## wurtzite CdS (P63mc), +1% biaxial strain in the (0001) plane
MACE-MPA-0 (machine-learned potential) results
volume per atom: 26.6 Å^3/atom
measured: unstrained CdS (P63mc): volume 25.12 Å³/atom (diffraction)